Simulation summary

Task: estimate the PBEsol result for Pt3MnO6 in #65 (remark: not the ground state).
Answer: net magnetization 0.48 μB per atom

Task: estimate the PBEsol result for In2LaRbCl6 in #146 ((10-10) plane strained biaxially by +1.6%, remaining dimensions unchanged).
Answer: wavenumber of the lowest-lying optical phonon at the Brillouin zone centre (negative if imaginary) 40.44 cm-1, mean electronic dielectric constant ε_∞ 3.218 and polarization-averaged long-wavelength refractive index 1.794

Task: estimate the HSE06 result for TlHg2LiSe2O2 in #5.
Answer: mean atomic volume 20.8 Å³ per atom

Q: What does OFR2 give for HfS in #194 (in the unit cell of TiS)?
A: The DOS within ~0.2 eV of E_F is 0.372 states/eV per atom and the average band velocity magnitude at E_F is 4.644 10⁵ m/s.

Q: What does SevenNet-0 (machine-learned potential) give for Zr3HfO2 in #12 (remark: doubtful: it relaxed to a cell whose proportions differ from the given one's by over 8%)?
A: The ΔE_f is -1.77 eV per atom.

Task: estimate the HISS result for PdPtAuTa in #119.
Answer: calculated band gap 0.00 eV

Q: What does PET-OMat-S (machine-learned potential) give for NbCuGe in #139?
A: The C44 is 64.23 GPa, the Poisson's ratio (Hill) is 0.288, the v_L (polycrystal) is 5.507 km/s, the transverse elastic wave velocity in the polycrystal is 3.003 km/s and the Debye temperature from elastic constants is 403.4 K.

Q: What does r2SCAN give for V3Mo5 in P4/mmm (at 16 GPa)?
A: The wavenumber of the lowest-lying optical phonon at the Brillouin zone centre (negative if imaginary) is 74.23 cm-1.

Task: estimate the MACE-MPA-0 (machine-learned potential) result for MnSrBaTeO6 in #216 (remark: not the ground state).
Answer: mean atomic volume 14.1 Å³ per atom

Task: estimate the PBEsol+D3(BJ) result for CaBr2 in #166.
Answer: mean atomic volume 29.8 Å³ per atom
Experimentally, CaBr2 (Pnnm) has a volume of 32.74 Å³/atom (diffraction).

Task: estimate the PBEsol0 result for orthorhombic BaSi2 in Pnma (+1.6% biaxial strain in the (010) plane, other dimensions held).
Answer: calculated smallest direct gap 2.164 eV
Measurements on BaSi2 (Pnma) find a smallest direct gap of 1.39 eV (film, 500 nm, 295 K, direct absorption edge from photocurrent spectrum).

Task: estimate the LDA result for CaBaBO3F in #174.
Answer: ΔE_f -3.56 eV per atom